When alpha-quartz GeO₂ [#152] is calculated with r²SCANh, the lattice constant a is 4.990 Å and the lattice constant c is 5.660 Å. In the lab, it shows a = 4.972, c = 5.648 Å (quartz type).
We ran PBE0 on galenobismutite (Bi₂PbS₄) (remark: it relaxed far from the starting structure) and found that its lattice constant a is 12.302 Å, its lattice constant b is 4.035 Å and its lattice constant c is 14.776 Å. Measurements on Bi2PbS4 (Pnma) find a = 11.742, b = 4.081, c = 14.522 Å (diffraction, on the paper's own axes).
When K₂B₄O₇ [#2] is calculated with optB88-vdW, the lattice constant a is 6.502 Å, the lattice constant b is 9.554 Å, the lattice constant c is 10.417 Å, the cell angle α is 89.44 degrees, the cell angle β is 77.21 degrees and the cell angle γ is 78.75 degrees.
When HgCs₂Cl₄ [#62] is calculated with RPBE, the lattice constant a is 10.360 Å, the lattice constant b is 8.231 Å and the lattice constant c is 14.734 Å. Experiment gives it a = 9.82, b = 7.607, c = 13.422 Å (orthorhombic, 300 K, powder XRD, on the paper's own axes).
We ran LDA on Ag₂Lu [#139] and found that its lattice constant a is 3.558 Å and its lattice constant c is 8.878 Å. As measured, it has a = 3.628, c = 9.113 Å (MoSi2 type).
When AlSrLiF₆ [#163] is calculated with vdW-DF3-opt2, the lattice constant a is 5.088 Å and the lattice constant c is 10.255 Å. Experiment gives it a = 5.084, c = 10.21 Å (LiCaAlF6 type).
When Nb₄GaS₈ [#216] is calculated with BEEF-vdW, the lattice constant a is 10.098 Å. In the lab, Nb4GaS8 (F-43m) shows a = 10.02 Å (X-ray diffraction).
When TbMnO3 [Pnma] is calculated with rVV10, the lattice constant a is 5.941 Å, the lattice constant b is 7.413 Å and the lattice constant c is 5.315 Å. Experimentally, it has a = 5.302, b = 5.856, c = 7.401 Å (orthorhombic distorted perovskite, single crystal, 300 K, Pbnm setting, diffraction, on the paper's own axes).
When CsPbI2Br [Pnma] is calculated with BEEF-vdW, the lattice constant a is 9.201 Å, the lattice constant b is 11.982 Å and the lattice constant c is 8.860 Å.
When Sn₄As₃ [#166] is calculated with AM05, the lattice constant a is 4.080 Å and the lattice constant c is 35.889 Å. Experiment gives it a = 4.09, c = 36.06 Å (laitakarite type).
We ran AM05 on Ca₄GdO₁₀B₃ [#8] and found that its lattice constant a is 8.070 Å, its lattice constant b is 15.993 Å, its lattice constant c is 3.544 Å and its cell angle β is 101.28 degrees. Measurements on Ca4GdO10B3 (Cm) find a = 8.105, b = 16.032, c = 3.56 Å (295 K, powder XRD, on the paper's own axes).
We ran vdW-DF2 on In₂La₂BaSe₇ [#55] and found that its lattice constant a is 12.647 Å, its lattice constant b is 13.524 Å and its lattice constant c is 4.329 Å.
We ran PBE+U on Mo₃Ni₂O₈ [#186] and found that its lattice constant a is 5.806 Å and its lattice constant c is 10.080 Å. Experiment gives it a = 5.757, c = 9.88 Å (300 K, powder diffraction).
We ran BEEF-vdW on VCuRb₂S₄ [#70] and found that its lattice constant a is 5.496 Å, its lattice constant b is 13.733 Å and its lattice constant c is 24.182 Å. In the lab, it shows a = 5.448, b = 13.31, c = 23.431 Å (X-ray diffraction, on the paper's own axes).
We ran HSE06+D3 on InBiBa₂Se₅ [#36] and found that its lattice constant a is 4.266 Å, its lattice constant b is 18.818 Å and its lattice constant c is 13.002 Å. Measurements on InBiBa2Se5 (Cmc21) find a = 4.328, b = 19.117, c = 13.181 Å (293 K, diffraction, on the paper's own axes).
When La₅Ge₃ [#193] is calculated with BEEF-vdW, the lattice constant a is 9.056 Å and the lattice constant c is 6.938 Å. Experimentally, it has a = 8.946, c = 6.893 Å (polycrystal, powder X-ray diffraction).